Computed values

| crystal | symmetry | case | measured | method | remark | result |
|---|---|---|---|---|---|---|
| AuFe2Zn | P4/mmm | - | - | optB88-vdW | - | V/N 14.0 Å3/atom |
| BaTiP2S8 | P-3 | - | - | r2SCAN meta-GGA | - | lattice parameter a 5.966 Å; c-axis length 8.643 Å; volumetric mass density 3.139 g/cm^3; nearest-neighbor distance averaged over all atoms 2.193 Å; shortest Ba–neighbor distance in the first coordination shell 3.458 Å; maximum first-shell bond length around barium 3.488 Å |
| fcc Au | - | - | volume 16.88 Å³/atom (293 K, diffraction) | rSCAN | - | V/N 17.6 Å3/atom |
| KLaSn2O6 | Imm2 | - | - | GW (G0W0 from PBEsol) | - | calculated electronic band gap 3.28 eV |
| Be2PN3 | Cmc21 | P = 2.5 GPa | Be2PN3 (Cmc21): a = 8.461, b = 4.878, c = 4.569 Å (powder X-ray diffraction, on the paper's own axes) | r2SCAN meta-GGA | - | lattice parameter a 8.397 Å; b lattice parameter 4.855 Å; c-axis length 4.549 Å; volumetric mass density 3.260 g/cm^3; nearest-neighbor distance averaged over all atoms 1.655 Å; shortest P–neighbor distance in the first coordination shell 1.604 Å |
| Al4AsP3 | Amm2 | - | - | DFT-LDA | - | calculated E_g^dir 1.341 eV |
| K2Na2PbO4 | C2/m | - | - | DFT (PBEsol) | without LO-TO splitting | highest phonon wavenumber at q = 0 (without LO–TO splitting) 450 cm⁻¹ |
| cubic Cu3N | - | - | volume 13.87 Å³/atom (diffraction) | HSE06 hybrid DFT | - | V/N 13.9 Å3/atom |
| Ba2Ag5LaSe5S | Cm | biaxial ε_∥ = -1%, (010) plane | - | DFT (PBEsol) | - | static relative permittivity 15.8 |
| Ta2CrRh9 | P-3m1 | - | - | r2SCAN meta-GGA | - | volumetric mass density 13.07 g/cm^3; nearest-neighbor distance averaged over all atoms 2.706 Å; lattice parameter a 5.433 Å; c-axis length 6.658 Å; average distance from the Cr site to its 12 nearest neighbors 2.712 Å |
| CuAgMnSiTe4 | I-4 | - | - | PBEsol+SOC | - | DOS within ~0.2 eV of E_F 0.068 states/eV per atom; maximum local spin moment 4.211 μB; magnitude of the largest atomic orbital magnetic moment 0.041 μB |
| chalcopyrite MgGeP2 | - | - | - | DFT (PBEsol) | without LO-TO splitting | highest phonon wavenumber at q = 0 (without LO–TO splitting) 381 cm⁻¹ |
| Ag3PS2Te2 | C2 | - | - | HISS | - | V/N 25.6 Å3/atom |
| ScZrSi2As2 | P4mm | - | - | HSE06 hybrid DFT | - | V/N 18.1 Å3/atom |
| AgSO4 | P-1 | biaxial ε_∥ = +3%, (010) plane | - | r2SCAN meta-GGA | - | V/N 14.1 Å3/atom |
| AgTlTe | Pnma | (001)-plane biaxial strain: +1.6%, cell clamped out of plane | - | HSE06 hybrid DFT | - | nearest-neighbor distance averaged over all atoms 3.041 Å; shortest Te–neighbor distance in the first coordination shell 2.850 Å; maximum first-shell bond length around tellurium 3.166 Å |